First-principles data

Calculations on Hf2VSnS8 (P2/m) with HISS yield a maximum site-projected spin moment of 1.091 μ_B.

Calculations on trigonal BaK2MnO8V2 (No. 164) with r²SCAN yield a maximum site-projected spin moment of 4.316 μ_B.

Calculations on NiV2O6 (C2/c) with mBEEF yield a maximum site-projected spin moment of 1.675 μ_B.

With TASK, we obtain for cubic MnSe4Y2 (No. 227) a maximum site-projected spin moment of 4.564 μ_B.

Calculations on monoclinic Cl3MoO (No. 14) with HLE17 yield a maximum site-projected spin moment of 0.967 μ_B.

Calculations on Cs2UI2Br4 (I4/mmm) with rMS-RPBEl yield a maximum site-projected spin moment of 2.050 μ_B.

With PBEsol+U, we obtain for trigonal FeHg6Se18Zn11 (No. 157) (remark: doubtful: the moment doesn't fit the electron count, so bands are partly filled on this k-mesh) a maximum site-projected spin moment of 3.622 μ_B.

Calculations on monoclinic Ag2F5Mn (No. 15) with MS0 yield a maximum site-projected spin moment of 3.689 μ_B.

Calculations on α-BiFeO3 with PBEsol+SOC yield a maximum site-projected spin moment of 3.638 μ_B and a max. abs. orbital moment on a single atom of 0.025 μ_B. In the lab, it shows an ordered moment of 4.11 μB (rhombohedrally distorted perovskite, single crystal, for Fe).

With r²SCAN+rVV10, we obtain for CaCoF5 (C2/c) (remark: not the ground state) a maximum site-projected spin moment of 3.180 μ_B.

With r²SCAN, we obtain for hexagonal Fe12O19Sr (No. 194) a maximum site-projected spin moment of 4.092 μ_B.

With LDA, we obtain for mcbirneyite (Cu3O8V2) a maximum site-projected spin moment of 0.589 μ_B.